Within PBE, tetragonal ordered Cd0.2Zn0.8Se in I-4m2, No. 119 (uniaxially strained by -2% along [001]) is found to have a mean lateral strain ε_lat of 0.769 %.
cubic perovskite RuBaO3 was studied in PBEsol, where its DOS within ~0.4 eV of EF equals 0.634 states/eV per atom, its electron spin polarization in an energy window around EF equals 0.33 % and its max. atomic spin moment ms equals 1.006 Bohr magnetons.
In the lab, Si0.5Ge0.5 (diamond-type random alloy, Fd-3m) shows a highest zone-centre phonon of 490 cm⁻¹ (film, 300 K, Raman scattering). orthorhombic ordered Si0.5Ge0.5 in Pmma, No. 51 (sheared by +5.4% between the [010] and [100] axes) was studied in PBEsol (remark: without LO-TO splitting), where its top zone-centre optical mode equals 475 cm⁻¹.
monoclinic HgCd2MgS4 in Cm, No. 8 was studied in SevenNet-l3i5+D3(BJ) (machine-learned potential), where its average volume per atom equals 24.7 A^3/atom.
FeCoB2 in Pmn21 was studied in MS2, where its DOS within ~0.2 eV of EF equals 0.407 states/eV per atom, its electron spin polarization in an energy window around EF equals -37.96 % and its max. atomic spin moment ms equals 1.465 Bohr magnetons.
Within PBEsol, tetragonal GaIn3N2As2 in P-4m2, No. 115 is found to have an elastic-constant Debye temperature TD of 248.2 K.
tetragonal AgNb in P4/mmm, No. 123 was studied in PET-OMAD-S (machine-learned potential), where its relative energy vs. the Pmma polymorph equals -56.22 meV/atom.
Within SevenNet-l3i5+D3(BJ) (machine-learned potential), a sheet of VS2 (+2% biaxial strain in its plane) is found to have an elastic strain energy of 9.201 meV/atom and an average in-plane stress (tensile positive) of 2.511 N/m.
Within MACE-MPA-0 (machine-learned potential), CoNi2Al2 in I4/mmm is found to have a bulk elastic modulus of 165 GPa.
Within LDA, a sheet of Ga2Se2Te is found to have a DOS within ~0.2 eV of EF of 0.271 states/eV per atom.
Within PBE, trigonal CdPbTe2 in P3m1, No. 156 (remark: doubtful) is found to have a hole eff. mass (directional harmonic avg.) of 0.432 m₀.
trigonal Nb2VCN2 in P3m1, No. 156 was studied in PBEsol, where its ΔHf equals -0.98 eV atom⁻¹.
A sheet of W2SnS5Se was studied in PBEsol (remark: doubtful), where its E_vac − E_VBM equals 5.53 eV.
orthorhombic MnCoAs2 in Pmn2_1, No. 31 (under an applied pressure of 4 GPa) was studied in PBE, where its computed bandgap equals 0.00 eV.
tetragonal TiZrPb2O6 in P4mm, No. 99 was studied in PBE (remark: without LO-TO splitting), where its top zone-centre optical mode equals 740 cm⁻¹.
A sheet of In8Te4Se3S was studied in PBEsol (remark: doubtful), where its E_vac − E_CBM equals 4.22 eV.